r2SCAN+U run on Cr2F6InK [I422] finished: E_form = -2.59 eV atom⁻¹
r2SCAN+rVV10 run on K2MgSe4Si [I-42m] finished: E_form = -1.22 eV atom⁻¹
r²SCAN run on NaCoSi2O6 [Pbca] finished: E_form = -2.42 eV atom⁻¹
r²SCAN run on Eu2SiO4 [P21] finished: E_form = -3.16 eV atom⁻¹
HSE run on CsZn2InF6 [Fm-3m] finished: E_form = -2.36 eV atom⁻¹
r2SCAN+rVV10 run on H5MnRb3 [I4/mcm] finished: E_form = -0.25 eV atom⁻¹
GGA-PBE run on Na2B4O7 [P312] finished: E_form = -2.32 eV atom⁻¹ [experiment: Na2B4O7 (phase not stated): formation enthalpy -3276.7 kJ/mol (298.15 K, solution calorimetry)]
HSE run on FeO3Tc [Pna21] finished: E_form = -1.54 eV atom⁻¹
r2SCAN+rVV10 run on AsRb3 [Fm-3m] finished: E_form = -0.40 eV atom⁻¹
GGA-PBE run on monoclinic AlGaO3 finished: E_form = -2.40 eV atom⁻¹
r²SCAN run on LiAlO2 [P63mc] finished: E_form = -2.96 eV atom⁻¹ [experiment: LiAlO2 (phase not stated): formation enthalpy -1190 kJ/mol (298 K)]
PBE0 run on F6ScTl3 [P21/c] finished: E_form = -2.78 eV atom⁻¹
r²SCAN run on BiSc4Te3 [P-6m2], without spin polarization finished: E_form = -1.23 eV atom⁻¹
r²SCAN run on Sr2LaOsO6 [P21/c] finished: E_form = -2.65 eV atom⁻¹
r²SCAN run on CNb2P [P63/mmc] finished: E_form = -0.89 eV atom⁻¹
GGA-PBE run on As3CsZn4 [P4/mmm] finished: E_form = -0.31 eV atom⁻¹
r²SCAN run on AlO3Y [Pmc21] finished: E_form = -3.57 eV atom⁻¹ [experiment: AlO3Y (perovskite, Pnma): formation enthalpy -1813.4 kJ/mol (298 K)]
HSE run on F7LiMn2Ni [P-1] finished: E_form = -2.80 eV atom⁻¹
r2SCAN+rVV10 run on I3InSr [Cmcm] finished: E_form = -1.35 eV atom⁻¹
r²SCAN run on B8CrV [P2/m] finished: E_form = -0.29 eV atom⁻¹
r²SCAN run on Li2CuO2 [C2/c] finished: E_form = -1.44 eV atom⁻¹ [experiment: Li2CuO2 (Immm): formation enthalpy -778.2 kJ/mol (powder, 298 K, oxide melt drop solution calorimetry)]
PBE+U run on K3CoF6 [Fm-3m] finished: E_form = -2.73 eV atom⁻¹
r²SCAN run on Ba3MnS5 [P63/m] finished: E_form = -1.85 eV atom⁻¹
GGA-PBEsol run on CuLiO2 [C2/m] finished: E_form = -1.13 eV atom⁻¹
r2SCAN+U run on FeHO4P [P21] finished: E_form = -1.95 eV atom⁻¹
r²SCAN run on LaMgSn [Pnma] finished: E_form = -0.69 eV atom⁻¹
HSE run on ILuO [P4/nmm] finished: E_form = -2.80 eV atom⁻¹
r2SCAN+rVV10 run on Br3OP [Pnma] finished: E_form = -0.85 eV atom⁻¹ [experiment: formation enthalpy -458.6 kJ/mol (298.15 K)]
r2SCAN+D3 run on AsF7RbSb [P21] finished: E_form = -2.55 eV atom⁻¹
r2SCAN+rVV10 run on K2PtAt6 [P4/mnc] finished: E_form = -0.71 eV atom⁻¹
r²SCAN run on BNi2SiTa3 [Fd-3m], without spin polarization finished: E_form = -0.54 eV atom⁻¹
r²SCAN run on GdLuO4Yb [Cmc21] finished: E_form = -3.55 eV atom⁻¹